HSEsol run on α-germanium telluride, (11-20) slab, d_slab = 8.5 Å finished: calculated smallest direct gap = 1.273 eV
PBE0@PBE run on w-aluminum nitride, (11-20) slab, d_slab = 6.3 Å finished: calculated smallest direct gap = 4.713 eV; vs experimental value: bulk AlN (2H, P63mc): band gap 6.2 eV (300 K)
HSE06@PBE run on Ga2AsP (Cm), (010) surface, 17.6 Å film finished: calculated smallest direct gap = 2.065 eV; vs experimental value: GaP0.5As0.5 (alloy, F-43m): smallest direct gap 2.04 eV (polycrystal, 1e+17 carriers per cm³, 300 K, electroreflectance)
PBEsol run on LiIO3 (P63), (10-10) surface, 18.7 Å film finished: calculated smallest direct gap = 3.292 eV
PBE+D3(BJ) run on orthorhombic tridymite (silica) (C2221), (110) slab, d_slab = 4.4 Å finished: calculated smallest direct gap = 5.413 eV; vs experimental value: bulk SiO2 (P42/mnm): optical gap 8.75 eV (single crystal, 290 K, optical absorption threshold)
HSE06@PBE run on Ga6P5As (C2) finished: calculated smallest direct gap = 2.142 eV
PBE run on SnSiO4 (Cmmm), (010) surface, 9.8 Å film finished: calculated smallest direct gap = 1.297 eV
PBE0@PBE run on θ-alumina (C2/m), (100) slab, d_slab = 17.4 Å finished: calculated smallest direct gap = 7.003 eV; vs experimental value: bulk Al2O3 (α (sapphire), R-3c): band gap 8.8 eV
r²SCAN run on Na3Ag2Cl5 (Immm) finished: calculated smallest direct gap = 2.751 eV
HSE03 run on ordered PbS0.8Te0.2 (R-3m), (11-20) slab, d_slab = 4.3 Å finished: calculated smallest direct gap = 2.085 eV
HSE06@PBE run on AlBNP (P3m1), (11-20) surface, 11.1 Å film finished: calculated smallest direct gap = 2.271 eV
HSE06@PBE run on ordered CdS0.5Se0.5 (R3m), (11-20) slab, d_slab = 4.2 Å finished: calculated smallest direct gap = 2.854 eV
HSE06@PBE run on hafnium silicate (Pmn21), (100) slab, d_slab = 4.5 Å finished: calculated smallest direct gap = 4.864 eV
GLLB-SC run on ordered Ge0.2Si0.8 (C2/m), (100) slab, H-capped slab of thickness 5.6 Å finished: calculated smallest direct gap = 2.939 eV
GLLB-SC run on CaZnF4 (I41/a), (001) slab, d_slab = 8.2 Å finished: calculated smallest direct gap = 9.461 eV
PBE run on ZrSnS4 (Imma) finished: calculated smallest direct gap = 0.170 eV
HSE06@PBE run on Li2GaAlO4 (C2/m), (010) surface, 7.1 Å film finished: calculated smallest direct gap = 4.339 eV
PBEsol run on sodium sulfide (Pnma), (001) slab, d_slab = 16.6 Å finished: calculated smallest direct gap = 1.928 eV
HSE06@PBE run on ordered CdSe0.5Te0.5 (P3m1) finished: calculated smallest direct gap = 0.828 eV
r²SCAN run on ordered MgS0.5Se0.5 (P4/mmm) finished: calculated smallest direct gap = 2.912 eV
PBEsol run on lithium nitride hydride, (001)-oriented film, ≈10 Å thick, Li → Ag substitution at the outermost Li sites finished: calculated smallest direct gap = 1.145 eV
PBE0@PBE run on PbSnTe2, (110)-oriented film, ~10 Å slab cut parallel to {100} of the cubic parent structure, with Ge occupying the outermost Sn sites finished: calculated smallest direct gap = 1.442 eV
HSE06 run on ordered Mg2Si0.5Ge0.5 (R-3m), (11-20) slab, d_slab = 9.0 Å finished: calculated smallest direct gap = 0.943 eV
LDA run on Y2Ni2BiSb (R3m) finished: calculated smallest direct gap = 1.010 eV
HSE06@PBE run on MgGeN2 (P3m1), (11-20) surface, 4.9 Å film finished: calculated smallest direct gap = 1.852 eV; vs experimental value: MgGeN2 (Pna21): band gap 4.28 eV (film, optical transmittance)
HSE06@PBE run on ordered In0.5Ga0.5Se (Cm) finished: calculated smallest direct gap = 1.122 eV
HSEsol run on tetradymite-type Bi2Te2Se, 2D sheet, thickness 1 layer finished: calculated smallest direct gap = 1.622 eV; vs experimental value: bulk Bi2Te2Se (kawazulite, rhombohedral tetradymite-type, R-3m): band gap 0.3 eV (single crystal, 295 K, infrared reflectance with Kramers-Kronig analysis)
PBE+D3 run on ordered CdS0.2Te0.8 (R3m), (11-20) slab, d_slab = 4.5 Å finished: calculated smallest direct gap = 2.310 eV
HSEsol run on cubic mercury telluride (F-43m), (110) slab, d_slab = 11.8 Å finished: calculated smallest direct gap = 0.853 eV; vs experimental value: bulk HgTe (F-43m): band gap 0 eV (a semimetal, at an unstated temperature)
rev-vdW-DF2 run on 1T-hafnium disulfide, 2D sheet, 2 monolayers finished: calculated smallest direct gap = 2.046 eV
HSE06@PBE run on ordered InTe0.5Se0.5 (P63mc), 2D sheet, 2 monolayers finished: calculated smallest direct gap = 1.427 eV
HSE06 run on indium bismuthide, (110)-oriented film, ≈10 Å thick, Bi → P substitution at the outermost Bi sites finished: calculated smallest direct gap = 0.286 eV